Computed values

Crystal  Space group  System  Theory  Remark  Result  expt.
UAu2  Cmmm, No. 65  -  r2SCAN meta-GGA  -  DOS near E_F (about ±0.4 eV) 0.880 states/eV per atom; max. atomic spin moment m_s 2.609 μ_B  UAu2 (P6/mmm): ordered moment 1 μB (for U, 2 K, magnetometry and neutron diffraction)
Mo2FeGaN  P4/mmm  on the lattice of Cr2FeGaN  r2SCAN meta-GGA  doubtful: a control may not isolate what it is meant to, or may not be quite as described  DOS near E_F (about ±0.2 eV) 0.449 states/eV per atom; degree of spin polarisation around E_F -11.15 %; shear modulus (VRH average) 136.7 GPa; isotropic Young's modulus in the Voigt–Reuss–Hill (VRH) scheme 351.9 GPa; elastic tensor component C11 674.9 GPa; elastic tensor component C12 139.8 GPa  -
ordered Al0.5In0.5S  R-3m, No. 166  on the lattice of ScInS2  HSE06 hybrid DFT  -  calculated E_gap 0.3 eV  -
Zr2S3Se  C2/m  -  rev-vdW-DF2  -  mean atomic volume 24 Å³/atom  -
Ni3GeS2  P63/mmc, No. 194  -  r2SCAN+D3(BJ)  -  DOS near E_F (about ±0.4 eV) 0.725 states/eV per atom  -
LiCdSeH  R-3m, No. 166  -  DFT (PBEsol)  -  formation energy per atom -0.5 eV atom⁻¹  -
ordered Ba0.75Sr0.25PdTe  C2, No. 5  -  r2SCAN meta-GGA  -  conduction-band effective mass 0.19 m₀  -
Sr3Al3Si2SbO14  P321, No. 150  +1.5% biaxial strain in the (0001) plane  DFT (PBEsol)  -  mean atomic volume 13 Å³/atom  -
BiSbOS2  Cmc21, No. 36  -  r2SCAN meta-GGA  -  conduction-band effective mass 0.38 m₀  -
Ir2PbGa2  P63/mmc, No. 194  -  r2SCAN+rVV10  -  DOS near E_F (about ±0.2 eV) 0.359 states/eV per atom  -
BaSnO2  Pmmn, No. 59  -  r2SCAN+rVV10  -  mean atomic volume 24 Å³/atom  -
LaFeCuAl5  Imm2, No. 44  +6.75% shear strain between [001] and [010]  BLYP  -  DOS near E_F (about ±0.2 eV) 0.505 states/eV per atom  -
PbTi2SnO6  Amm2, No. 38  -  DFT (PBEsol)  doubtful  conduction-band effective mass 1.09 m₀  -
Al2SSe2  I41md  at 4 GPa  AM05  -  conduction-band effective mass 0.42 m₀  -
LiAgWO4  I-4, No. 82  -  DD-RSH-CAM  -  calculated E_gap 6.1 eV  -
CaPdAl2Ge  I4mm  -  DFT (PBEsol)  -  formation energy per atom -0.7 eV atom⁻¹  -
C6H8N8O8  C2/m  at 3 GPa  DD-PBE0  -  calculated minimum vertical band gap 2.685 eV  -
AuAgCl6  P312, No. 149  -  HSE06 hybrid DFT  -  calculated E_gap 1.2 eV  -
LaCoInGaBi  P1, No. 1  -  PET-OMat-S (machine-learned potential)  -  bulk modulus B_0 51 GPa  -
Ga3B3P2Sb4  Cm, No. 8  -  r2SCAN meta-GGA  doubtful: the gap is so narrow that the bands may be inverted  conduction-band effective mass 0.27 m₀  -
Mn2B2Ga  Cmmm, No. 65  -  DFT (PBEsol)  -  DOS near E_F (about ±0.2 eV) 0.602 states/eV per atom; degree of spin polarisation around E_F 28.70 %; max. atomic spin moment m_s 0.370 μ_B  -
Ag2CO3  P21/m, No. 11  -  DFT-LDA  -  conduction-band effective mass 0.77 m₀  -
Ba2ZnO3  Immm, No. 71  -  HSE06 hybrid DFT  -  a 3.724 angstrom; cell parameter along the b axis 4.269 angstrom; unit-cell parameter c 13.24 angstrom; density 6.122 g cm⁻³; avg. NN distance r_NN 2.242 angstrom; smallest first-neighbour distance of barium 2.696 angstrom  -
In2Si2O7  C2/m  at 3 GPa  DFT (PBEsol)  -  mean atomic volume 12 Å³/atom  In2Si2O7 (C2/m) at ambient pressure: volume 11.89 Å³/atom (300 K, diffraction)
Mn8O  Fm-3m  -  r2SCAN meta-GGA  doubtful: the cell isn't fully relaxed  DOS near E_F (about ±0.2 eV) 0.864 states/eV per atom; degree of spin polarisation around E_F -61.34 %; max. atomic spin moment m_s 3.865 μ_B  -
Hg2MgSTe2  I-4m2, No. 119  -  HSE06 hybrid DFT  -  calculated minimum vertical band gap 1.054 eV  -
Mn6ZnSn  Pm, No. 6  at 4 GPa  HSE06 hybrid DFT  doubtful: the cells may be in different spin or electronic states, so their differences needn't come from the stated change  DOS near E_F (about ±0.2 eV) 0.348 states/eV per atom; degree of spin polarisation around E_F 8.45 %; max. atomic spin moment m_s 3.828 μ_B  -
Mn16SnGe  C2/m  -  HSEsol  -  DOS near E_F (about ±0.4 eV) 0.519 states/eV per atom  -
SnB2O3F2  P31m, No. 157  -  DFT-LDA  -  bulk modulus B_0 96 GPa  -
Mg3PtAu2  P4/mmm, No. 123  -  DFT-LDA  doubtful: it includes the strain energy of another functional's geometry  formation energy per atom -0.7 eV atom⁻¹  -
Sr3PtAl2InSb2  Amm2, No. 38  -  rMS-RPBEl  doubtful: it includes the strain energy of another functional's geometry  formation energy per atom -0.7 eV atom⁻¹  -
Cu2CdO4  I41/a, No. 88  +1.5% biaxial strain in the (001) plane  HSE06 hybrid DFT  -  mean atomic volume 11 Å³/atom  -